DFT results

According to HSE06, a neutral Ir-on-Al antisite defect in Al2InIr3 (P4/mmm) (24-atom cell, from the pure elements) (remark: doubtful: it includes the strain energy of another functional's geometry) has a formation energy of 3.84 eV.
At the HISS level, a Bi substitutional on Te (next to 2 V and 1 Zr) in a sheet of V2ZrTe6 (1 in 18) (remark: doubtful) shows a net spin moment of the cell of 11.22 μB.
At the r²SCAN level, the (10-10) surface of Tl2ZrF6 (P-3m1) (21.0 Å film) shows a surface energy of 0.15 J/m2.
According to PBEsol, Re substituting for Al in AlSb (F-43m) (1 in 16) has a substitution energy of 3.84 eV.
At the PBEsol level, a Cd substitutional on Pd in PdPt5 (P4/mmm) (1 in 4) shows a substitution energy of -0.75 eV.
Measurements on InGaO3 (P63/mmc) find a = 3.31, c = 12.039 Å (database record of J. Inorg. Nucl. Chem. 30). According to r²SCAN, hexagonal InGaO3 (P63/mmc) has a lattice constant a of 3.329 Å and a lattice constant c of 12.07 Å.
At the PET-OMat-S (machine-learned potential) level, the Zn6HfSc5(010) surface (Cmmm) (20.9 Å film) shows a surface energy of 1.20 J/m2.
At the r²SCANh level, ReAgKBrCl5 (P1) shows a magnetic moment of 0.33 μB/atom.
According to r²SCAN, MgZr3Rh4 (R-3m) has a formation energy of -0.83 eV/atom.
At the PET-OMAD-S (machine-learned potential) level, Nb4RhPt3 (P4/mmm) shows an elastic constant C44 of 134.4 GPa, a Poisson's ratio (Hill average) of 0.290, a longitudinal speed of sound in a polycrystal of 5.106 km/s, a transverse speed of sound in a polycrystal of 2.778 km/s and an elastic Debye temperature of 368.6 K.
At the r²SCAN level, the SnPb5S6(110) surface (P2/m) (7.2 Å film) shows a surface energy of 0.31 J/m2.
According to PBEsol, Ni5FeMn4 (C2/m) has a shortest distance between two atoms of 2.455 Å.